DFT results

| Formula | Space group | System | Functional | Remark | Highest phonon wavenumber at q = 0 (without LO–TO splitting) [cm^-1] | measured |
|---|---|---|---|---|---|---|
| Cd5SSe3Te | R3m | - | SevenNet-l3i5 (machine-learned potential) | without LO-TO splitting | 259 | - |
| LaCd2 | Fd-3m | - | PBEsol | without LO-TO splitting | 168 | - |
| In₃Al₂N₄As | R3m, rhombohedral | -3% biaxial strain in the (10-10) plane | PET-OMat-S (machine-learned potential) | without LO-TO splitting | 755 | - |
| columbite TiO₂ | - | - | r2SCAN+D3(BJ)-ATM | without LO-TO splitting | 828 | TiO2 (rutile, P42/mnm): highest zone-centre phonon 826 cm⁻¹ (Raman) |
| KLaS₂ | R3̄m, rhombohedral | -1.5% uniaxial strain along [1-100] | PET-OMat-S (machine-learned potential) | without LO-TO splitting | 236 | - |
| TaInO2 | R-3m | - | HISS | without LO-TO splitting | 499 | - |
| K2AcLaSe4 | P2/m | - | MACE-MPA-0 (machine-learned potential) | without LO-TO splitting | 152 | - |
| AgZn₂Ga | R3m, rhombohedral | +1.12% shear strain between [1-100] and [11-20] | r2SCAN | without LO-TO splitting | 205 | - |